{"formula": "wurtzite MgTe", "case": "ε_biax = -3% in the (101̄0) plane", "xc": "PET-MAD-S 1.6 (machine-learned potential)", "average volume per atom [Å3/atom]": 32.8, "measured": "unstrained MgTe (P63mc): volume 33.00 Å³/atom (diffraction)"}